Computed values

When ZrTiSi₄ (P1̄) (+3% shear strain between [100] and [010]) is calculated with PET-OMAD-S (machine-learned potential), the strain energy per atom is 2.982 meV per atom and the τ is 2.070 GPa. We ran r²SCAN on Ca₂AgSbS₄ (Cmmm) and found that its V/N is 22.3 Å³/atom. We ran r2SCAN+D3(BJ) on C10H12P2O4 (P-1) (at 0.5 GPa) and found that its V/N is 10.0 Å³/atom. When WMo2O8 (C2/m) is calculated with HSE, the electronic density of states near the Fermi level (within about 0.4 eV) is 0.195 states/eV per atom. We ran GGA-PBEsol on Pd₃Co₂In₂ (C2/m) and found that its near-EF spin polarization is -51.35 % and its largest local magnetic moment (spin contribution) is 1.540 μ_B. We ran HSE06+D3 on C12H4P2Se2 (P-1) (at 6 GPa) and found that its V/N is 11.3 Å³/atom. When Sn₄SbAs₂ (Fmm2) is calculated with BEEF-vdW, the electronic density of states near the Fermi level (within about 0.4 eV) is 0.349 states/eV per atom. We ran DFT-LDA on BaCo₂Ge (P6₃/mmc) (at 1.5 GPa) and found that its electronic density of states near the Fermi level (within about 0.2 eV) is 1.247 states/eV per atom, its near-EF spin polarization is -48.83 % and its largest local magnetic moment (spin contribution) is 0.557 μ_B. We ran SevenNet-0 (machine-learned potential) on Co₆Fe₃Al₂In (Immm) (-2.25% uniaxial strain along [100], other dimensions held) and found that its strain energy per atom is 5.739 meV per atom and its uniaxial stress (+ tensile, − compressive) is -6.917 GPa. We ran GGA-PBEsol on MnCu₄In₃ (P3m1) and found that its heat of formation is 0.29 eV per atom. When ilmenite cadmium metatitanate (at 6 GPa) is calculated with mBJ, the computed minimum direct energy gap is 4.312 eV. As measured, CdTiO3 (R-3) has a band gap of 4.03 eV (film, 174.85 nm, UV-Vis transmission). We ran MACE-MPA-0 (machine-learned potential) on VRu₂TiN₄ (P3m1) and found that its V/N is 9.4 Å³/atom.